DFT results

When monoclinic InPd2SbBi (C2/m) is calculated with optB88-vdW, the volume is 24 Å³ per atom.
We ran DFT-PBEsol on rhombohedral W7Ni6 (10-11) (R-3m) (4.1 Å thick layer) and found that its work function is 4.7 eV.
We ran DFT-r2SCAN on monoclinic Al2B5N7 (C2) and found that its lattice constant a is 8.623 Å, its lattice constant b is 3.840 Å and its lattice constant c is 6.035 Å.
When a thin (110)-oriented layer of Sc2Au3Ag (thickness of about 12 Å, with substitution of the outermost Ag by Zn) is calculated with DFT-PBEsol, the mean distance to the nearest neighbour is 2.796 Å, the height between the outermost atoms is 9.958 Å and the distance from a replaced site to the nearest atom of the rest of the film is 2.749 Å.
We ran PET-OMat-S (machine-learned potential) on the point defect Cd_Pd (site 2 of 3) in hexagonal PtPd5 (P-6m2) (1 of 45 replaced) and found that its substitution energy is -1.0 eV.
We ran r2SCAN+rVV10 on hexagonal NiCo2Ge2 (11-20) (P-6m2) (3.9 Å thick layer) (remark: not the ground state) and found that its net moment is 0.7 μB per atom.
We ran r2SCAN+SOC on the point defect N_i⁰ in rhombohedral BaCa (R-3m) (32-atom simulation cell) and found that its density of states within about 0.4 eV of the Fermi level is 1.336 states/eV per atom.
When Zn substituting for Mn in Mn3Al10 (P63/mmc) (1 in 6) is calculated with DFT-r2SCAN (remark: doubtful), the net spin moment of the cell is 8.408 μB.
We ran MACE-MPA-0 (machine-learned potential) on orthorhombic Bi2O3 (Pbcn) (remark: doubtful: it relaxed to a cell whose proportions differ from the given one's by over 8%) and found that its volume is 20 Å³ per atom. As measured, Bi2O3 (P-421c) has a volume of 16.88 Å³/atom (diffraction).
When rhombohedral Rb2InBiI6 (R3) is calculated with DFT-HSE06, the volume is 50 Å³ per atom.
We ran r2SCAN+D3(BJ) on the point defect Ru_Ta in monoclinic Ta2PdS6 (C2/m) (1 of 6 replaced) and found that its density of states within about 0.4 eV of the Fermi level is 0.172 states/eV per atom.
We ran DFT-HSE06 on Fe substituting for Ir in Ti3IrO (I4/mcm) (1 in 8) and found that its density of states within about 0.4 eV of the Fermi level is 0.426 states/eV per atom.